DFT results

## Ru3Ir (space group Pmm2)
GGA-PBE results
remark: doubtful
average Fermi velocity: 5.282 10⁵ m/s

## In3Ga (space group Cmmm)
GGA-PBE results
remark: doubtful
average Fermi velocity: 10.15 10⁵ m/s

## NiCuAl₂ (space group R3m, No. 160)
AM05 results
remark: doubtful
average Fermi velocity: 4.977 10⁵ m/s

## NiSc (space group Pm3̄m, No. 221), -3% biaxial strain in the (001) plane
MS2 results
average Fermi velocity: 6.076 10⁵ m/s

## TaZrSi₂ (space group R3̄m, No. 166), +2% biaxial strain in the (0001) plane, other dimensions held
r²SCAN results
remark: doubtful
average Fermi velocity: 5.105 10⁵ m/s

## LaInN₂ (space group P4/mmm, No. 123), at 12 GPa
PBEsol+D3 results
remark: doubtful
average Fermi velocity: 3.381 10⁵ m/s

## LaY (space group R3̄m, No. 166)
GGA-PBE results
average Fermi velocity: 3.348 10⁵ m/s

## PdAgCu2 (space group P4/mmm), on the lattice of AuAgCu2
GGA-PBEsol results
remark: doubtful
average Fermi velocity: 7.837 10⁵ m/s

## CuAl (space group R-3m)
revPBE results
remark: doubtful
average Fermi velocity: 8.809 10⁵ m/s

## 1T-GeSe₂, on the lattice of SnSe2
optB88-vdW results
average Fermi velocity: 3.195 10⁵ m/s

## ScBN2 (space group P4/mmm)
MS2 results
average Fermi velocity: 4.385 10⁵ m/s

## MnPd (space group P6̄m2, No. 187)
RPBE results
remark: not the ground state; doubtful
average Fermi velocity: 5.733 10⁵ m/s

## D03 Fe₃Ni, at 6 GPa
GGA-PBEsol results
average Fermi velocity: 1.939 10⁵ m/s
spin polarization ratio near the Fermi energy: -60.03 %
largest on-site spin moment: 2.592 Bohr magnetons

## TiS (space group P6̄m2, No. 187), +2% uniaxial strain along [0001], other dimensions held
GGA-PBE results
average Fermi velocity: 2.157 10⁵ m/s
strain energy: 4.832 meV/atom
axial stress under uniaxial loading (tensile positive): 6.097 GPa

## SiGe (space group Fm-3m), on the lattice of SiSn
r²SCAN results
remark: doubtful
average Fermi velocity: 13.40 10⁵ m/s

## AlW3 (space group Fm-3m)
PW91 results
remark: doubtful
average Fermi velocity: 4.456 10⁵ m/s

## SnZnPF (space group P4/mmm, No. 123)
LDA+U results
remark: doubtful
average Fermi velocity: 8.552 10⁵ m/s

## cubic ReO₃ (space group Pm3̄m, No. 221)
PBE+SOC results
average Fermi velocity: 8.240 10⁵ m/s

## CsCl-type MgPd (space group Pm3̄m, No. 221)
LDA results
remark: doubtful
average Fermi velocity: 6.246 10⁵ m/s

## TiNbRu₂ (space group Fm3̄m, No. 225)
PW91 results
average Fermi velocity: 3.393 10⁵ m/s

## In (space group I4/mmm, No. 139)
WC results
remark: doubtful
average Fermi velocity: 14.46 10⁵ m/s

## V₂SiGe (space group Pmmm, No. 47)
PW91 results
remark: doubtful
average Fermi velocity: 4.001 10⁵ m/s

## L11 NiCu (space group R-3m)
LDA results
average Fermi velocity: 3.675 10⁵ m/s

## TiNbN₂ (space group P4/mmm, No. 123)
r²SCAN results
remark: doubtful
average Fermi velocity: 7.648 10⁵ m/s

## Ni₃Pt (space group Pm3̄m, No. 221), on the lattice of Ni3Fe
r²SCAN results
remark: doubtful
average Fermi velocity: 3.147 10⁵ m/s

## rock-salt CrN
GGA-PBEsol results
remark: not the ground state
average Fermi velocity: 2.507 10⁵ m/s
spin polarization ratio near the Fermi energy: 55.55 %
largest on-site spin moment: 1.830 Bohr magnetons
measured: ordered moment 2.4 μB (for Cr, in the orthorhombic phase below the Néel point, by neutron diffraction)

## Fe₂AsBr (space group R3̄m, No. 166), on the lattice of Fe2PBr
GGA-PBEsol results
average Fermi velocity: 1.461 10⁵ m/s
largest on-site spin moment: 1.015 Bohr magnetons

## TiTaRu₂ (space group Fm3̄m, No. 225), at 3 GPa
r²SCAN results
average Fermi velocity: 3.636 10⁵ m/s

## Mo3Pt (space group Pm-3m)
LDA results
remark: doubtful
average Fermi velocity: 6.072 10⁵ m/s

## layered LiNiO₂ (space group R3̄m, No. 166), +0.75% biaxial strain in the (0001) plane
GGA-PBEsol results
average Fermi velocity: 1.576 10⁵ m/s
spin polarization ratio near the Fermi energy: 99.88 %
largest on-site spin moment: 0.746 Bohr magnetons

## HfMoP2 (space group Imm2), -2.4% uniaxial strain along [001]
SCAN results
average Fermi velocity: 3.342 10⁵ m/s

## EuO (space group Fm-3m), +1% uniaxial strain along [111], other dimensions held
LAK results
average Fermi velocity: 1.350 10⁵ m/s
largest on-site spin moment: 6.476 Bohr magnetons
strain energy: 0.627 meV/atom
axial stress under uniaxial loading (tensile positive): 1.748 GPa
measured: unstrained EuO (rock salt, Fm-3m): ordered moment 6.9 μB (for Eu)